{"formula": "titanium orthosilicate (TiSiO4)", "sg": "Cmmm", "case": "-3% isotropic strain within the (001) plane", "xc": "PET-MAD-S 1.6 (machine-learned potential)", "lowest optical-branch frequency at the BZ center (negative for an imaginary mode) [cm^-1]": 141.3}
{"formula": "GeSiC2", "sg": "P63mc", "case": "using the TiSiC2 cell parameters", "xc": "GW (G0W0@PBEsol)", "computed minimum direct band gap [eV]": 3.959}
{"formula": "Mo2W3N5", "sg": "Amm2", "xc": "PET-OMat-S (machine-learned potential)", "polycrystalline shear modulus in the Voigt-Reuss-Hill approximation [GPa]": 133.2, "Young's modulus (Voigt–Reuss–Hill average) [GPa]": 355.3}
{"formula": "Sn2PbBaO6", "sg": "Pmm2", "case": "at 4 gigapascals", "xc": "TPSS", "volume per atom [Å³/atom]": 13.8}
{"formula": "NbTaN2", "sg": "C2/m", "case": "uniaxial strain ε = -0.8% along [100]", "xc": "GGA-PBE", "volume per atom [Å³/atom]": 10.8}
{"formula": "PtCu2Al", "sg": "R-3m", "xc": "PET-OMat-S (machine-learned potential)", "remark": "without LO-TO splitting", "ω_max(Γ) [cm^-1]": 318}
{"formula": "Ru2Cl5Br", "sg": "Amm2", "case": "+3% biaxial (001) strain at constant perpendicular cell length", "xc": "rev-vdW-DF2", "density of states within about 0.2 eV of the Fermi energy [states/eV per atom]": 0.843, "average of the two in-plane principal stresses (tension taken as positive) [GPa]": 1.900}
{"formula": "MnMg3Ge2O8", "sg": "P21/c", "xc": "PBE+U", "volume per atom [Å³/atom]": 11.6}
{"formula": "CrB-type yttrium monosilicide", "sg": "Cmcm", "case": "-1.2% isotropic strain within the (100) plane", "xc": "GGA-PBE", "longest Si–X distance (X = first-shell neighbor) [Å]": 2.478, "relative change in the (100) interplanar spacing [%]": 0.784}
{"formula": "V4CrN5", "sg": "R-3m", "case": "at 8 gigapascals", "xc": "GGA-PBEsol", "net spin moment [μ_B/atom]": 0.15}
{"formula": "AlScN2", "sg": "R-3m", "xc": "GGA-PBEsol", "formation energy [eV atom⁻¹]": -1.67}
{"formula": "antifluorite distrontium silicide", "xc": "r2SCAN+D3(BJ)", "bulk modulus [GPa]": 33}
{"formula": "manganous chloride (MnCl2)", "sg": "C2/m", "case": "+4.5% shear deformation between [010] and [100]", "xc": "LDA+U", "highest spin magnetic moment among all atomic sites [μB]": 4.568}
{"formula": "TaW2N3", "sg": "I4/mmm", "xc": "GGA-PBEsol", "density of states within about 0.2 eV of the Fermi energy [states/eV per atom]": 0.557}
{"formula": "B2 RuTi", "case": "at 4.5 gigapascals", "xc": "r²SCAN", "volume per atom [Å³/atom]": 14.2, "observed": "RuTi (Pm-3m) at ambient pressure: volume = 14.47 Å³/atom (diffraction)"}
{"formula": "MoTi3Si2C6", "sg": "C2", "case": "+1% isotropic strain within the (001) plane", "xc": "r²SCAN", "volume per atom [Å³/atom]": 12.2}
{"formula": "AgCs3O", "sg": "P63/mmc", "xc": "MACE-MPA-0+D3(BJ) (machine-learned potential)", "bulk modulus [GPa]": 12}
{"formula": "BiSbSeTe2", "case": "sheet", "xc": "GGA-PBEsol", "remark": "doubtful", "ionization potential [eV]": 5.31}
{"formula": "rock-salt cadmium monosulfide", "xc": "GGA-PBE", "volume per atom [Å³/atom]": 21.0, "observed": "CdS (F-43m): volume = 24.81 Å³/atom (diffraction)"}
{"formula": "In2SSe2", "sg": "P-3m1", "case": "+1% biaxial strain in the (0001) plane", "xc": "r2SCAN+D3(BJ)", "volume per atom [Å³/atom]": 25.1}
{"formula": "Y2CrMnO6", "sg": "P-6m2", "case": "-1.2% biaxial strain in the (10-10) plane", "xc": "MACE-MPA-0 (machine-learned potential)", "volume per atom [Å³/atom]": 12.8}
{"formula": "SnAgAs", "sg": "P42/mmc", "case": "using the AgPbAs cell parameters", "xc": "LDA", "density of states within about 0.2 eV of the Fermi energy [states/eV per atom]": 0.301}
{"formula": "cubic disilver oxide", "xc": "GGA-PBEsol", "remark": "without LO-TO splitting", "ω_max(Γ) [cm^-1]": 566, "observed": "highest zone-centre phonon = 540 cm⁻¹ (powder, 300 K, far-infrared absorption)"}
{"formula": "Sn3SSe2", "sg": "P-3m1", "xc": "GGA-PBEsol", "crystal density [g cm⁻³]": 5.957, "average distance from each atom to its closest neighbor [Å]": 2.925, "cell length a [Å]": 4.157, "c-axis lattice parameter [Å]": 10.17, "mean Sn-site bond distance (CN = 6) [Å]": 2.939}